BaLaF5 (C2/c, #15), neutral copper interstitial, 28-site supercell, all Δμ = 0 relative to the elemental phases / r2SCAN meta-GGA / formation energy: 4.39 eV
MgLi2SiSe4 (I-42m) / r2SCAN meta-GGA / average electron effective mass: 0.27 m_0
NpPd2Ge2 (I4/mmm, #139), (100) surface plane, slab thickness = 4.1 Å / DFT-LDA / surface formation energy: 1.54 J m-2
SrTa4O11 (P6_322, #182), palladium atom occupying a tantalum lattice site (site 1 of 2), 1 in every 8 substituted / DFT (PBEsol) / substitutional energy: 10.76 eV
NbWMo2 (Immm, #71), (100) surface plane, slab thickness = 11.1 Å / r2SCAN meta-GGA / work function Φ: 4.03 eV
Ga2O3 (R3m, #160), neutral vacancy on the oxygen sublattice (site 2 of 3), periodic cell with 35 atoms / DFT (PBEsol) / calculated maximum gap around the Fermi energy: 2.193 eV / calculated E_gap (HOMO-LUMO): 2.193 eV [experiment: Ga2O3 (phase not stated): band gap = 4.8 eV (native surface oxide on Ga)]
Ni2AuAgSn4 (C2/m) / r2SCAN meta-GGA / heat of formation: -0.13 eV atom⁻¹
Fe5Co3PtNi (P4mm) / DFT (PBEsol) / K_0: 219 GPa
YCu2Sb2S2O4 (I4/mmm) / r2SCAN+SOC / DOS within ~0.4 eV of E_F: 0.286 states/eV per atom
Ag2Cu2AlInGa2Se4Te4 (C2, #5) / HSE06 hybrid DFT / density ρ: 5.553 g/cm^3 / ⟨d_NN⟩: 2.531 angstrom / lattice constant a: 8.601 angstrom / cell parameter along the b axis: 11.82 angstrom / c-axis length: 8.533 angstrom / conventional unit cell angle β: 90.86 degrees
BaSiO3 (R-3m), Ni substituting for Si (site 1 of 2), 16.7% Ni / HSE06 hybrid DFT / calculated maximum gap around the Fermi energy: 3.199 eV / calculated E_gap (HOMO-LUMO): 3.199 eV
MnCoAlB2 (Amm2) / SevenNet-l3i5 (machine-learned potential) (remark: without LO-TO splitting) / highest-frequency Γ mode without LO–TO splitting: 776 cm-1
Ca2CrSbO6 (P2_1/c, #14) / r2SCAN meta-GGA / largest local spin magnetic moment μ_spin: 2.560 μB [experiment: ordered moment = 2.564 μB (for Cr, 2 K, neutron powder diffraction)]
V9Mo (C2/m) / r2SCAN meta-GGA / minimum nearest-neighbour distance: 2.531 angstrom
Y3Au2Ag3 (P31m, #157), neutral hydrogen interstitial, 24-site supercell, all Δμ = 0 relative to the elemental phases / DFT (PBEsol) / formation energy: -0.38 eV
Cr5Mn (C2/m, #12), (110) surface plane, slab thickness = 10.6 Å / DFT (PBEsol) / ⟨d_NN⟩: 2.304 angstrom / film thickness measured between the outermost atomic centers: 9.439 angstrom / minimum nearest-neighbour distance: 2.180 angstrom